Calculated properties

When AlV2 [#139] is calculated with PET-OMat-S (machine-learned potential), the lowest optical phonon frequency at Γ (imaginary shown as negative) is 259.5 1/cm.

We ran PBEsol on ZnBa2F6 [#139] and found that its atomic volume is 14.8 Å3/atom.

We ran PET-OMat-S (machine-learned potential) on B2 FeCo [#221] (uniaxial [001] strain of +0.8%) and found that its elastic strain energy is 0.201 meV/atom and its uniaxial stress σ (positive in tension) is 0.791 GPa.

We ran HSE06 on Pb2Cd2S3Te [R3m] and found that its atomic volume is 32.0 Å3/atom.

When Na2BaPb2Te4 [C2/m] is calculated with PBEsol, the calculated density is 5.759 g/cm3, the average nearest-neighbor distance is 3.081 Å, the cell length a is 18.57 Å, the b-axis length is 4.530 Å, the c is 8.353 Å and the angle between the a and c axes of the conventional cell is 114.6 deg.

When TiLaNO2 [#51] is calculated with LAK (remark: doubtful: the result may have an error that comes from the set-up or the analysis), the electron effective mass is 0.55 m₀.

We ran PET-OMat-S (machine-learned potential) on Ag4HgAs2 [#166] (remark: without LO-TO splitting) and found that its ω_max(Γ) is 147 1/cm.

When alpha-carbon tetrafluoride ((001) plane strained biaxially by +1.5%) is calculated with HSE06+D3, the atomic volume is 13.7 Å3/atom. Experiment gives unstrained CF4 (C2/c) a volume of 13.32 Å³/atom (diffraction).

We ran PBEsol on Ta3ZrBe8 [#69] and found that its ΘD (elastic) is 583.2 K.

We ran HISS on Nb5Si3 [I4/mcm] (+1.5% uniaxial strain along [100]) and found that its calculated band gap Eg is 0.00 eV. Experiment gives unstrained Nb5Si3 (I4/mcm) a band gap of 0 eV (metallic, no gap).

When NiRuTiSi3 [#6] is calculated with MACE-MPA-0 (machine-learned potential), the atomic volume is 13.2 Å3/atom.

We ran HSE06+D3 on carbon dioxide [#60] (3 GPa) (remark: doubtful) and found that its hole effective mass mh* harmonically averaged over directions is 2.424 m₀.

We ran r2SCAN+rVV10 on C3H6MoN2O6 [#11] (4.5 GPa) and found that its atomic volume is 8.8 Å3/atom. Experimentally, C3H6MoN2O6 (P21/m) at ambient pressure has a volume of 10.82 Å³/atom (173 K, diffraction).

When Mg8Cd2Se3STe6 [#6] is calculated with PET-OMAD-S (machine-learned potential), the atomic volume is 30.1 Å3/atom.

We ran PET-MAD-S 1.6 (machine-learned potential) on AuSbTe2 [Cmmm] and found that its GH is 25.73 GPa, its VRH-averaged elastic modulus E is 67.80 GPa, its νH is 0.317, its speed of sound (longitudinal, polycrystalline) is 3.308 km s⁻¹, its vt (polycrystal) is 1.711 km s⁻¹ and its ΘD (elastic) is 189.9 K.

We ran MACE-MPA-0 (machine-learned potential) on Ni7GeAs2 [#139] and found that its bulk elastic modulus is 168 GPa.

When 2H-tantalum disulfide (uniaxial [1-100] strain of +2.4%) is calculated with HSE06+D3(BJ), the atomic volume is 18.2 Å3/atom. In the lab, unstrained TaS2 (P63/mmc) shows a volume of 19.18 Å³/atom (diffraction).

We ran HISS on PtIrFe6Ti8 [#139] and found that its density of states within about 0.4 eV of the Fermi energy is 0.304 states/eV per atom.

When Hf3PN [#63] is calculated with PBEsol, the bulk elastic modulus is 197 GPa.

When pyrochlore calcium pyrotantalate ((001) plane strained biaxially by +1%) is calculated with PET-OMAD-S (machine-learned potential), the atomic volume is 13.0 Å3/atom. In the lab, unstrained Ca2Ta2O7 (Fd-3m) shows a volume of 12.67 Å³/atom (diffraction).

When Au2PBi [#122] (lattice parameters set to In2PBi values) is calculated with SCAN+rVV10, the density of states within about 0.2 eV of the Fermi energy is 0.808 states/eV per atom.

We ran r²SCAN on Zr3N [P6322] and found that its bulk elastic modulus is 142 GPa.

We ran LDA on AgNiRhIr [#35] (remark: doubtful: it includes the strain energy of another functional's geometry) and found that its formation energy from the elements is 0.32 eV/atom.

When ScPtAuCu [Pmmm] (on the lattice of ScPtNiCu) is calculated with r²SCAN, the density of states within about 0.2 eV of the Fermi energy is 0.547 states/eV per atom and the mean Fermi velocity ⟨vF⟩ is 4.045 10⁵ m/s.